First-principles data

Mg<sub>4</sub>TaN<sub>4</sub> (C2, monoclinic) by DFT-r2SCAN => magnetic moment 0.00 μB/atom
Mn3Cu4Si (C2) by DFT-r2SCAN => magnetic moment 0.00 μB/atom
NiGa (P6/mmm, hexagonal) by DFT-r2SCAN => magnetic moment 0.00 μB/atom
K4FeTe3 (Pnma) by DFT-r2SCAN => magnetic moment 0.00 μB/atom
Mn<sub>3</sub>SiBi<sub>2</sub> (P-1, triclinic) by r2SCAN+rVV10 => magnetic moment 0.23 μB/atom
TiSeF<sub>8</sub> (P-42<sub>1</sub>c, tetragonal) by r2SCAN+rVV10 => magnetic moment 0.00 μB/atom
D019 Fe3Sn (P63/mmc) by DFT-r2SCAN => magnetic moment 2.00 μB/atom [experiment: saturation moment per atom 1.7 μB (single crystal, 2 K, SQUID magnetometry)]
BaMn<sub>3</sub>Se<sub>4</sub> (Pnma, orthorhombic) by DFT-r2SCAN => magnetic moment 0.00 μB/atom
Mn<sub>4</sub>IrGa (P2<sub>1</sub>/m, monoclinic) by DFT-r2SCAN => magnetic moment 0.00 μB/atom
rhombohedral Al<sub>4</sub>C<sub>3</sub> (R-3m, rhombohedral) by DFT-r2SCAN => magnetic moment 0.00 μB/atom
AsTeCl (Pnma, orthorhombic) by r2SCAN+rVV10 => magnetic moment 0.00 μB/atom
Er(OH)Se (P3m1, trigonal) by r2SCAN+rVV10 (remark: 4f moments left out) => magnetic moment 0.00 μB/atom
SrMg<sub>2</sub>Pt (Cmcm, orthorhombic) by DFT-r2SCAN => magnetic moment 0.00 μB/atom
Bi2ZnFeTe5 (Pm) by r2SCAN+rVV10 => magnetic moment 0.00 μB/atom
SrInAlO<sub>4</sub> (C2/c, monoclinic) by DFT-r2SCAN => magnetic moment 0.00 μB/atom
HfZrO4 (Cmmm) by r2SCAN+rVV10 => magnetic moment 0.00 μB/atom
AgGa2ZrO6 (P2/m) by DFT-r2SCAN => magnetic moment 0.00 μB/atom
In<sub>2</sub>Ge<sub>3</sub>N<sub>4</sub> (P2<sub>1</sub>/m, monoclinic) by DFT-r2SCAN => magnetic moment 0.00 μB/atom
CuNi<sub>3</sub>O<sub>4</sub> (I4/mmm, tetragonal) by DFT-HSE06 => magnetic moment 0.00 μB/atom
Cr2Mo4O9 (P-3) by r2SCAN+U => magnetic moment 0.00 μB/atom
Rb<sub>2</sub>KZrSeClF<sub>4</sub> (P4mm, tetragonal) by DFT-r2SCAN => magnetic moment 0.00 μB/atom
ZnIn2SnSb4 (P4/mmm) by r2SCAN+rVV10 => magnetic moment 0.00 μB/atom
LaIrCl (R-3m, rhombohedral) by r2SCAN+rVV10 => magnetic moment 0.00 μB/atom
Li<sub>4</sub>Co<sub>4</sub>RuSi (P2/m, monoclinic) by DFT-PBEsol => magnetic moment 0.48 μB/atom
Y<sub>5</sub>C<sub>3</sub>As (Pbam, orthorhombic) by DFT-r2SCAN => magnetic moment 0.00 μB/atom
BiNbO<sub>5</sub> (P2<sub>1</sub>/c, monoclinic) by r2SCAN+rVV10 => magnetic moment 0.00 μB/atom
Ni<sub>2</sub>Cr<sub>2</sub>Se<sub>5</sub> (I4/mmm, tetragonal) by r2SCAN+rVV10 => magnetic moment 0.46 μB/atom
CaFe<sub>2</sub>ScN<sub>3</sub> (P2/m, monoclinic) by DFT-r2SCAN => magnetic moment 0.00 μB/atom
BaBiSnF<sub>7</sub> (P-1, triclinic) by DFT-r2SCAN => magnetic moment 0.00 μB/atom
TlGeSe<sub>3</sub> (P-1, triclinic) by DFT-r2SCAN => magnetic moment 0.00 μB/atom
Sr<sub>2</sub>Ni<sub>2</sub>CoFeN<sub>4</sub> (P-1, triclinic) by DFT-r2SCAN => magnetic moment 0.00 μB/atom
GdTaO<sub>4</sub> (P2<sub>1</sub>/c, monoclinic) by DFT-r2SCAN (remark: the magnetic order is undecided) => magnetic moment 0.00 μB/atom [experiment: GdTaO4 (C2/c): saturation moment per atom 1.147 μB (powder, saturating magnetisation at 2 K and 9 T)]